DFT results

compound, space group, case, observed, functional, average volume per atom [Å³ per atom]
copper(II) sulfide, P4₂/mmc, uniaxial strain ∥ [100]: +0.8%, unstrained CuS (P63/mmc): volume = 17.01 Å³/atom (diffraction), PBEsol, 17
K2NiF4-type calcium orthogermanate, -, -, "Ca2GeO4 (Pnma): volume = 14.46 Å³/atom (295 K, diffraction)", rigid-ion Morse (force field), 12